DFT results

Ni3AgSn3 (Cm)
functional: HSE06
remark: doubtful: it includes the strain energy of another functional's geometry
E_f: -0.11 eV atom⁻¹

NbPt3, (100)-oriented film, ca. 9 Å thick, outermost platinum exchanged for gold
functional: rMS-RPBEl
work function: 4.94 eV

SbAt3 (#148), 2D sheet, N = 2 layers
functional: PET-MAD-S 1.6+D3(BJ) (machine-learned potential)
energy of cleavage: 0.26 J m-2

ordered Ba0.5Ca1.5ZnNSb (#6)
functional: MACE-MPA-0 (machine-learned potential)
polycrystalline transverse sound velocity: 2.122 km/s
elastic Debye temperature θD: 245.2 K

Mn2CoO6, neutral O vacancy defect (Vac_O) (next to 1 Co and 2 Mn) in a sheet, 27-atom simulation cell
functional: r²SCAN+rVV10
remark: not the ground state; doubtful
electron affinity (EA): 7.17 eV

BaVF6 (#166)
functional: HSE06
remark: doubtful
calculated maximum gap around the Fermi energy: 3.251 eV

Sb3Te2Se2 (#12), (010) facet, 10.7 Å thick
functional: r²SCAN+D3(BJ)-ATM
density of states within about 0.2 eV of the Fermi energy: 0.267 states/eV per atom

Zr3Te2 (#139)
functional: LDA
density of states within about 0.4 eV of the Fermi energy: 0.780 states/eV per atom

RhAgTe4 (#10), (100) facet, 5.1 Å thick
functional: PBEsol+DMFT
largest local d moment surviving at long times in the paramagnet: 0.030 μ_B
instantaneous d-shell moment (maximum over sites): 1.147 μ_B
effective mass enhancement: 1.005

CaPd4Bi2 (P42/mnm)
functional: MACE-MPA-0 (machine-learned potential)
softest optical mode frequency at q = 0 (negative if unstable): 14.10 cm⁻¹

Y3Ag2Si4 (#12), Sb on the Si site (Sb_Si) (next to 2 Ag and 1 Si), substituted fraction x = 1/12
functional: optPBE-vdW
density of states within about 0.4 eV of the Fermi energy: 0.378 states/eV per atom

TiRuAl5 (#123)
functional: HISS
density of states within about 0.4 eV of the Fermi energy: 0.301 states/eV per atom

D03 Mg3Y, neutral Mg vacancy defect (Vac_Mg) (next to 8 Mg), 32-atom cell, Y-rich growth conditions
functional: PBEsol
remark: doubtful
energy of formation: 1.64 eV

moly disilicide (MoSi2) (#62), (001) facet, 12.5 Å thick
functional: HISS
density of states within about 0.2 eV of the Fermi energy: 0.116 states/eV per atom

BaLa2FeS5 (#140), Cr on the Fe site (Cr_Fe), substituted fraction x = 1/4
functional: r2SCAN
calculated maximum gap around the Fermi energy: 0.332 eV
calculated ε(lowest unoccupied) − ε(highest occupied): 0.332 eV

La2CrO6 (C2/c), (001) surface, 16.0 Å film
functional: HISS+SOC
electron affinity (EA): 2.68 eV

PdPtGe (P4/nmm), (100) surface, 7.7 Å film
functional: r²SCAN+SOC
work function: 4.80 eV

W4Rh5Zn (#123), Ag on the Rh site (Ag_Rh) (site 2 of 3), 20% Ag substitution
functional: SCAN
density of states within about 0.4 eV of the Fermi energy: 0.542 states/eV per atom

CaLaRh2 (P4/mmm), neutral Ca vacancy, 32-atom cell, from the pure elements
functional: PET-OMat-S (machine-learned potential)
energy of formation: 2.57 eV

Na2TlSbI6 (#146), Pb on the Na site (Pb_Na) (site 1 of 2), substituted fraction x = 1/8
functional: LDA
remark: doubtful
total spin magnetic moment of the cell: 0.382 μ_B
largest local spin magnetic moment μ_spin: 0.033 μ_B

zinc-blende gallium(III) antimonide, Si on the Sb site (Si_Sb), substituted fraction x = 1/16
functional: PBEsol
lattice parameter a: 6.071 Å
mean dopant–neighbour distance over the 4 closest atoms: 2.412 Å
atomic volume change ΔΩ/Ω0: -2.014 %

melilite-type distrontium magnesium disilicate, Au on the Mg site (Au_Mg), substituted fraction x = 1/4
functional: r²SCAN+D3(BJ)-ATM
calculated maximum gap around the Fermi energy: 3.096 eV
calculated ε(lowest unoccupied) − ε(highest occupied): 0.793 eV
measured: undoped Sr2MgSi2O7 (P-421m): optical gap 7.0 eV (roughly, between 10 K and room temperature, from the excitation spectra of Eu²⁺)

Sc2InS4 (I41/amd), neutral In vacancy, 28-atom cell, from the pure elements
functional: r²SCAN+D3(BJ)-ATM
energy of formation: -0.61 eV

IrPt8 (#139)
functional: MACE-MPA-0 (machine-learned potential)
mean atomic volume: 15.5 A^3/atom

Ti2VSi2 (#127), Ge on the Si site (Ge_Si), substituted fraction x = 1/12
functional: LAK
remark: doubtful: it includes the strain energy of another functional's geometry
substitution energy E_sub: 0.45 eV

HfB12 (Fm-3m), (001) surface, 11.0 Å film
functional: PBEsol
work function: 5.28 eV

Co2PtNi2, (001)-oriented film, t_film ≈ 8 Å, surface ∥ parent {110}_tet
functional: LDA
density of states within about 0.2 eV of the Fermi energy: 1.609 states/eV per atom
DOS spin polarization near EF: -66.36 %
largest local spin magnetic moment μ_spin: 1.925 μ_B

Nb4Pd7Pt5 (Cm)
functional: r²SCAN+rVV10
density of states within about 0.4 eV of the Fermi energy: 0.511 states/eV per atom

BaSr3Po4 (Pm-3m)
functional: HSE06
E_f: -1.73 eV atom⁻¹

BaSrAgSb (F-43m), Bi substituting for Sb, 1 in 8
functional: r²SCAN+SOC
substitution energy E_sub: 0.34 eV

tricobalt boride (Co3B) (#62), (100) facet, 10.2 Å thick
functional: HSE06
density of states within about 0.2 eV of the Fermi energy: 0.189 states/eV per atom
DOS spin polarization near EF: 14.75 %
largest local spin magnetic moment μ_spin: 2.125 μ_B

Sr2AgGa3 (#69), Si on the Ga site (Si_Ga) (site 1 of 2), substituted fraction x = 1/18
functional: HSE06
density of states within about 0.4 eV of the Fermi energy: 0.435 states/eV per atom